DFT results

According to AM05, potassium hexahydridoplatinate (K2PtH6) (Fm-3m) has a computed direct band gap of 4.147 eV.

When CdO (Fm-3m) is measured, the smallest direct gap is 2.3 eV (approximate). According to HSEsol, rock-salt cadmium(II) oxide has a computed direct band gap of 1.919 eV.

At the HSE06@PBE level, K5AgSe3 (P-62m) (+0.75% biaxial strain in the (0001) plane) shows a computed direct band gap of 1.953 eV.

According to HSE06@PBE, otavite (CdCO3) (R-3c) has a computed direct band gap of 5.494 eV.

Measurements on Ga2AlN3 (alloy, P63mc) find a band gap of 4.09 eV (film, photoluminescence peak). At the HSE06@PBE level, Ga2AlN3 (Immm) (-1% uniaxial strain along [100]) shows a computed direct band gap of 2.692 eV.

At the r2SCAN+rVV10 level, InAlBN3 (P3m1) (on the lattice of GaAlBN3) shows a computed direct band gap of 1.886 eV.

According to DFT-PBE, a 2D sheet of vanadium(V) oxide (V2O5) (-1.5% uniaxial strain along a shortest lattice vector) has a computed direct band gap of 2.408 eV.

According to GLLB-SC, cubic double perovskite strontium gallium tantalate (+2% biaxial strain in the (110) plane) has a computed direct band gap of 6.398 eV.

At the DFT-HSE06 level, Ge5S2Se3 (C2/m) shows a computed direct band gap of 0.163 eV.

According to HSE06@PBE, ZrWO5 (Pmm2) has a computed direct band gap of 3.463 eV.

At the DFT-PBE level, Ba2TiPbO6 (Amm2) (+1.2% biaxial strain in the (100) plane) shows a computed direct band gap of 1.359 eV.

At the HSE06@PBE level, CsBiF4 (R-3m) shows a computed direct band gap of 6.099 eV.

At the DFT-PBE level, CsBaI3 (Pm-3m) (on the lattice of CsPbI3) shows a computed direct band gap of 3.793 eV.

At the DFT (LDA) level, WMoSe2Te2 (P-6m2) (+1.5% biaxial strain in the (0001) plane) shows a computed direct band gap of 0.286 eV.

According to LDA+U, a 2D sheet of WMoO6 has a computed direct band gap of 1.434 eV.

At the GW (G₀W₀@PBE) level, Mg2PI (R3m) (on the lattice of Mg2AsI) shows a computed direct band gap of 2.031 eV.

At the DFT-HSE06 level, MgHgSeTe (P3m1) shows a computed direct band gap of 0.990 eV.

At the HSE06@PBE level, GeSiN2O (Cm) (+1% uniaxial strain along [010]) shows a computed direct band gap of 4.857 eV.

At the HSE06@PBE level, KNaMgF4 (I4mm) (-1.2% biaxial strain in the (001) plane) shows a computed direct band gap of 8.606 eV.

Measurements on MgZn2O3 (alloy, P63mc) find a band gap of 3.99 eV (film, optical transmission). According to HSE06@PBE, MgZn2O3 (P3m1) has a computed direct band gap of 2.872 eV.

At the DFT-PBEsol level, Ti3GeO8 (Pm) (+2% uniaxial strain along [010], other dimensions held) shows a computed direct band gap of 2.925 eV.

According to PBE0@PBE, γ-tin(II) fluoride (-1% biaxial strain in the (001) plane) has a computed direct band gap of 5.534 eV.

At the PW91 level, RbAgSe (I4/mmm) shows a computed direct band gap of 1.816 eV.

Experiment gives ZnSe (F-43m) a band gap of 2.7 eV (p-type). According to DFT-PBE, zinc-blende ZnSe (F-43m) has a computed direct band gap of 1.248 eV.

When In0.75Ga0.25P (P63mc) is measured, the band gap is 1.6 eV (nanostructure, 10 K, photoluminescence assigned to band-to-band emission). According to DFT-HSE06, In3GaP4 (Pmm2) has a computed direct band gap of 1.698 eV.

According to r2SCAN+D3(BJ), Hg2ZnSe3 (C2) has a computed direct band gap of 1.335 eV.

According to HSE06@PBE, Pb2AlNbO6 (P4/mmm) has a computed direct band gap of 2.447 eV.

At the HSE06@PBE level, BaLiAgGeSe4 (I-4) shows a computed direct band gap of 1.488 eV.

In experiments on unstrained SiC (3C, F-43m), the smallest direct gap is 6.0 eV (298 K). At the GW (G₀W₀@LDA) level, zinc-blende silicon carbide (-2.4% uniaxial strain along [001]) shows a computed direct band gap of 5.711 eV.

When CdCl2 (R-3m) is measured, the band gap is 6.4 eV (single crystal, near-normal-incidence reflectance). According to LDA+SOC, cadmium(II) chloride (CdCl2) (R-3m) has a computed direct band gap of 3.281 eV.

At the PBEsol+D3 level, HAlO2 (Pmmn) shows a computed direct band gap of 4.971 eV.

Experimentally, SnGa4Se7 (Pc) has a band gap of 2.55 eV (monoclinic, single crystal). According to DFT-r2SCAN, SnGa4Se7 (Pc) has a computed direct band gap of 2.152 eV.